At the PET-OMAD-S (machine-learned potential) level, Ga4BPAs4 (Imm2) (+2% biaxial strain in the (100) plane, other dimensions held) shows an energy relative to the unstrained cell of 9.040 meV/atom and a mean in-plane stress, positive in tension of 3.462 GPa.
According to optB88-vdW, Sn₆H₁₆O₄P₂ (P1̄) ((100) biaxial strain, ε = -0.75%) has an electron effective mass of 0.54 electron masses.
According to WC, MnAl₂Ga (P6₃/mmc) (↑↑↓↓ spin order) (remark: doubtful: it includes the strain energy of another functional's geometry) has an energy relative to the parallel start of 7.517 meV per Mn atom.
At the r2SCAN+rVV10 level, LiNaTa₂O₆ (Amm2) shows a formation energy of -2.91 eV per atom.
At the PBEsol+DMFT level, MoSn₃S₇Te (P3m1) shows a largest lasting moment of a d shell in the paramagnet of 1.013 μB, a largest instantaneous moment of a d shell of 2.090 μB and a mass enhancement of the quasiparticles of 1.569.
At the SOGGA level, RbAlI₄O₁₂ (C2) (remark: doubtful) shows a hole mass (harmonic mean over directions) of 2.658 m_e.
At the MACE-MPA-0+D3(BJ) (machine-learned potential) level, C14H16Cl2N2O6 (P-1) (remark: doubtful: it relaxed to a cell whose proportions differ from the given one's by over 8%) shows a volume of 10.4 Å³ per atom. Experiment gives C14H16Cl2N2O6 (P-1) a volume of 9.91 Å³/atom (180 K, diffraction).
According to HSE06, BaSn2Te3 (P-3m1) (+1.2% uniaxial strain along [0001]) has a calculated band gap of 0.99 eV.